DFT results

- VZnCd2Ga3 (space group C2/m): PBEsol+DMFT maximum dynamically screened moment of a d shell in the paramagnetic state 0.344 Bohr magnetons, highest instantaneous on-site magnetic moment of the d electrons 2.047 Bohr magnetons, quasi-particle mass in units of the bare band mass 1.220
- L21 MnRu2Sb: PBEsol magnetic moment per atom 1.0 μ_B/atom
- wurtz-stannite Ag2HgGeS4: MACE-MPA-0+D3(BJ) (machine-learned potential) Voigt–Reuss–Hill shear modulus 11.93 GPa, isotropic Young's modulus in the Voigt–Reuss–Hill (VRH) scheme 33.48 GPa, Poisson's ratio (Voigt–Reuss–Hill average) 0.403, polycrystalline P-wave velocity 3.621 km/s, shear sound speed (polycrystalline) 1.460 km/s, Debye temperature from elastic constants 173.4 K
- Hg2Be2S3Te (space group P4mm, #99): PBEsol+D3(BJ) (remark: doubtful: it includes the strain energy of another functional's geometry) ΔEf -0.3 eV per atom
- BaCo6As2 (space group P4/mmm, #123), under biaxial strain of +2.4% in the (001) plane: PBEsol+DMFT maximum dynamically screened moment of a d shell in the paramagnetic state 1.192 Bohr magnetons, highest instantaneous on-site magnetic moment of the d electrons 1.700 Bohr magnetons, quasi-particle mass in units of the bare band mass 2.639
- BaSrHf2O6 (space group Fm-3m, #225): LDA ΔEf -3.8 eV per atom
- Sc2Pd4ZnIn (space group R-3m, #166): PBEsol ΔEf -0.8 eV per atom
- VGaO3 (space group P6_3/mmc, #194): r2SCAN+rVV10 magnetic moment per atom 0.4 μ_B/atom
- RbNiF6 (space group R-3m): optPBE-vdW magnetic moment per atom 0.1 μ_B/atom
- Ta3TiC2Si2 (space group P3m1, #156): rMS-RPBEl DOS within ~0.2 eV of EF 0.397 states/eV per atom
- HfPd2In (space group P4/mmm, #123): r2SCAN density ρ 11.60 g/cc, average nearest-neighbour interatomic distance 2.831 Å, a 3.367 Å, c 6.391 Å, mean bond length between the Hf site and its 14 nearest neighbours 3.014 Å
- nitrogen (N) (space group P6_3/mmc, #194), under biaxial strain of +2% in the (0001) plane: GLLB-SC computed Eg^dir 11.26 eV [experimental value: N2 (Pa-3): optical gap 8.5 eV (film, 6 K, VUV absorption)]